Simulation summary

| Formula | Space group | System | Theory | Remark | Maximum zone-center phonon frequency (no LO-TO splitting) [cm⁻¹] | measured |
|---|---|---|---|---|---|---|
| LaNiCdSi | Cmmm | - | SevenNet-0 (machine-learned potential) | without LO-TO splitting | 338 | - |
| TiNb3 | P2/m | - | MACE-MPA-0 (machine-learned potential) | without LO-TO splitting | 170 | - |
| W4S5Te3 | P3m1 | - | SevenNet-0+D3(BJ) (machine-learned potential) | without LO-TO splitting | 398 | - |
| CsRbGe2Cl6 | Pm | - | PET-MAD-S 1.6 (machine-learned potential) | without LO-TO splitting | 315 | - |
| 2H-CuInO2 | P63/mmc | - | PET-MAD-S 1.6+D3(BJ) (machine-learned potential) | without LO-TO splitting | 723 | CuInO2 (3-layer polytype, R-3m): highest zone-centre phonon 678 cm⁻¹ (powder, Raman) |
| 2H-SiC | - | (0001) plane strained biaxially by -0.75% | non-SCC DFTB (tight binding) | without LO-TO splitting | 828 | unstrained SiC (3-layer polytype, F-43m): highest zone-centre phonon 795 cm⁻¹ (Raman) |
| Y2ScInN4 | I4/mmm | (110) plane strained biaxially by -2% | PET-OMAD-S+D3(BJ) (machine-learned potential) | without LO-TO splitting | 599 | - |
| GaAl4Sb5 | R3m | - | GGA-PBEsol | without LO-TO splitting | 325 | - |
| Na2MgSn | P63/mmc | - | PET-OMat-S (machine-learned potential) | without LO-TO splitting | 228 | - |
| NiSi | Pmmn | -0.75% [100] uniaxial strain | DFT-LDA | without LO-TO splitting | 429 | NiSi (Pnma): highest zone-centre phonon 398 cm⁻¹ (film, Raman scattering at room temperature) |
| CoCu | P-6m2 | - | EAM (force field) | without LO-TO splitting | 294 | - |
| LaRu3Si2 | P6/mmm | at p = 4 GPa | CHGNet 0.3.0 (machine-learned potential) | without LO-TO splitting | 349 | - |
| Cs3BrI2 | P4/mmm | - | DFT-LDA | without LO-TO splitting | 98 | - |
| MgSnN2 | P3m1 | - | r²SCAN | without LO-TO splitting | 676 | - |
| Sr3SiSe | P3m1 | at p = 4 GPa | GGA-PBE | without LO-TO splitting | 300 | - |
| δ-YH2 | - | - | r²SCAN | without LO-TO splitting | 1129 | - |
| trigonal Te | P3_121 | (0001) plane strained biaxially by +1% | PBE+D4 | without LO-TO splitting | 137 | unstrained Te (trigonal, P3121): highest zone-centre phonon 140 cm⁻¹ (300 K, Raman scattering) |
| W2Mo | P-3m1 | (0001) biaxial strain, ε∥ = +3%, ε⊥ = 0 | EAM (force field) | without LO-TO splitting | 216 | - |
| HfO2 | P4_2/nmc | (001) plane strained biaxially by +2.25% | DFT-LDA | without LO-TO splitting | 669 | unstrained HfO2 (P21/c): highest zone-centre phonon 773 cm⁻¹ (Raman scattering) |
| ScGaGeSiO7 | P1 | - | r²SCAN | without LO-TO splitting | 1075 | - |
| C | - | 2D form, -0.8% in-plane biaxial strain | AM05 | without LO-TO splitting | 1670 | - |
| InScMn2O6 | P-3m1 | - | MACE-MPA-0 (machine-learned potential) | without LO-TO splitting | 667 | - |
| ScAlN2 | R-3m | - | PET-OMat-S (machine-learned potential) | without LO-TO splitting | 666 | - |
| Cu6S3SeTe2 | P3m1 | - | PET-OMat-S (machine-learned potential) | without LO-TO splitting | 327 | - |